Simulation summary

AgGeSb (P63mc) was studied in HISS (remark: doubtful: it relaxed to a cell whose proportions differ from the given one's by over 8%), where its calculated band gap equals 0.00 eV. Within GW (G0W0@HSE06), PbCl4 (C2/c) is found to have a calculated direct gap E_g,dir of 4.390 eV. Within WC, Cu4IrTi (F-43m) is found to have a density of states N(E) averaged over approximately E_F ± 0.2 eV of 0.800 states/eV per atom. Within r²SCAN+D3(BJ), Hf3S2Se3Te (P3m1) (-0.8% (0001) biaxial strain) is found to have a lattice parameter a of 3.710 Å, a lattice constant c of 18.71 Å, a density of 7.178 g/cc, a ⟨d_NN⟩ of 2.628 Å, a minimum first-shell coordination distance d_min of S of 2.545 Å and a longest S–X distance (X = first-shell neighbor) of 2.549 Å. Within HSE06, TiZnO3 (Cmc21) (ε_[010] = -1.5%, uniaxial) is found to have a calculated band gap of 4.14 eV. Experimentally, unstrained TiZnO3 (R-3) has a band gap of 3.1 eV. Y2Pt3CuAl2 (P3m1) was studied in TM (remark: doubtful: it includes the strain energy of another functional's geometry), where its E_f equals -0.91 eV atom⁻¹. NiPd2Si6 (P-3m1) was studied in LDA, where its E_f equals -0.33 eV atom⁻¹. Zn4Mg4S7Se (P3m1) was studied in HSE06, where its calculated band gap equals 3.15 eV. Al3Ba2Si (P-6m2) (in the Ba2Ga3Si lattice) was studied in r2SCAN, where its (ρλ)_c equals 122.0 10⁻¹⁶ Ω m². CaB2SnO6 (R-3c) was studied in HISS+SOC, where its volume per atom equals 11.0 A^3/atom. When CaB2SnO6 (R-3) is measured, the volume is 10.96 Å³/atom (diffraction). Within WC, BiK2LiI6 (R3) is found to have an electron effective mass of 0.68 m_e. Within HSE06, Au3Rb2CsP2 (R-3m) is found to have an electron effective mass of 0.34 m_e. Cd5MgS6 (R3) was studied in r2SCAN, where its density equals 4.324 g/cc, its ⟨d_NN⟩ equals 2.506 Å, its lattice parameter a equals 7.168 Å, its lattice constant c equals 20.16 Å and its mean bond length between the S site and its 4 nearest neighbours equals 2.530 Å. In2N (P63mc) was studied in PBEsol, where its volume per atom equals 17.0 A^3/atom. Sb4S5 (P21) (at 1 GPa) was studied in rVV10 (remark: without LO-TO splitting), where its maximum zone-center phonon frequency (no LO-TO splitting) equals 325 cm⁻¹. Within HSE06, CoFeCeP2 (I-4m2) is found to have a density of states N(E) averaged over approximately E_F ± 0.4 eV of 0.564 states/eV per atom. Rb3CsTe4 (Pm) was studied in r2SCAN, where its calculated band gap equals 1.21 eV. Al2PtCo (P21) was studied in PBEsol, where its volume per atom equals 13.2 A^3/atom. Within r2SCAN, Al3GaN4 (P-4m2) (+2% (100) biaxial strain) is found to have a lattice constant c of 8.963 Å, a density of 3.904 g/cc, a ⟨d_NN⟩ of 1.912 Å, a minimum first-shell coordination distance d_min of Ga of 1.959 Å, a longest Ga–X distance (X = first-shell neighbor) of 1.974 Å and a (100) out-of-plane strain of -0.882 %. In2YCsI2Br4 (P1) was studied in PBEsol, where its hole effective mass (harmonic mean over directions) equals 0.634 m_e, its Hill shear modulus equals 4.23 GPa, its modulus of elasticity (Hill average) equals 10.96 GPa, its highest Γ-point phonon frequency of the simulation cell equals 196.1 cm⁻¹, its Poisson's ratio (Hill) equals 0.297 and its longitudinal wave speed c_L in a polycrystal equals 1.812 km s⁻¹. Cd3SnSe4 (I-42m) was studied in PBEsol (remark: without LO-TO splitting), where its maximum zone-center phonon frequency (no LO-TO splitting) equals 176 cm⁻¹. ReK2RbO4 (I-4) (at a pressure of 5 GPa) was studied in r2SCAN, where its ε_s equals 6.3. Within PBEsol, AlGa4Sb5 (Imm2) is found to have a calculated direct gap E_g,dir of 0.263 eV. In experiments on Al0.2Ga0.8Sb (alloy, F-43m), the band gap is 0.94 eV (300 K, cast ingot, p-type 8.6e17 to 2.8e18 cm-3, optical). Within r²SCAN0, ZnCdSe2 (P-4m2) (-1% (001) biaxial strain) is found to have a calculated direct gap E_g,dir of 2.755 eV. Experimentally, unstrained ZnCdSe2 (alloy, F-43m) has a band gap of 2.1 eV (experimental value quoted from Adachi's 2009 compilation).